First-principles data

Within OFR2, rock-salt SrSe in Fm3̄m is found to have a volume per atom of 29.8 Å³ per atom. In experiments on it, the volume is 30.23 Å³/atom (diffraction). CdLiCsS₂ in I4̄m2 was studied in HSE06, where its calculated direct band gap equals 3.204 eV. ZnCdSeTe in R3m (under biaxial strain of +0.8% in the (101̄0) plane) was studied in LDA, where its volume per atom equals 28.0 Å³ per atom. Ag₂SrSiSe₄ in I4̄2m was studied in GGA-PBEsol (remark: without LO-TO splitting), where its highest Γ-point phonon frequency equals 403 cm⁻¹. Within MACE-MPA-0 (machine-learned potential), Al₂GaScN₄ in P3m1 ([0001] axis strained uniaxially by -1%) is found to have a volume per atom of 11.8 Å³ per atom. Sn2Sc2Te5 in P-3m1 was studied in rVV10, where its elastic constant C33 equals 50.94 GPa, its elastic constant C44 equals 15.52 GPa and its Poisson's ratio (Voigt–Reuss–Hill average) equals 0.281. YPt3P in P4mm was studied in GGA-PBEsol, where its lowest zone-center optical phonon frequency (negative if imaginary) equals 78.32 cm⁻¹. MgAs2 in I4122 was studied in LDA, where its volume per atom equals 22.9 Å³ per atom. Nb₂LuLaS₈ in I4̄ was studied in GGA-PBEsol, where its volume per atom equals 22.6 Å³ per atom. ordered Sn₀.₅Ge₀.₅ in F4̄3m (+4.5% biaxial (001) strain at constant perpendicular cell length) was studied in HSE06 (remark: doubtful), where its calculated band gap Eg equals 0.28 eV. GaHf₂C in P6₃/mmc was studied in SOGGA, where its volume per atom equals 15.8 Å³ per atom. Within HSE06, TiHf₂GeO₈ in Cmm2 is found to have a calculated direct band gap of 3.811 eV. Within GGA-PBEsol, Pd₃Pt in P6̄m2 is found to have an in-plane ρλ product of 4.125 10⁻¹⁶ Ω m², a ρλ product along [001] of 7.504 10⁻¹⁶ Ω m² and a structural energy difference relative to the Pm3̄m form of 26.66 meV/atom. CuPt₂Y in P4/mmm was studied in GGA-PBEsol, where its density of states within about 0.2 eV of the Fermi energy equals 0.163 states/eV per atom, its ⟨vF⟩ equals 6.633 10⁵ m/s, its polycrystalline shear modulus in the Voigt-Reuss-Hill approximation equals 67.10 GPa, its polycrystalline Young's modulus (Hill) equals 177.2 GPa, its elastic constant C11 equals 232.0 GPa and its elastic constant C12 equals 125.7 GPa. Within r²SCAN, ScCoFeGe2 in F222 (remark: doubtful: a missing or small moment may come from starting with too little spin, or none) is found to have a volume per atom of 14.7 Å³ per atom. Nb₂MoN₃ in P6₃/mmc was studied in vdW-DF3-opt2, where its volume per atom equals 10.4 Å³ per atom.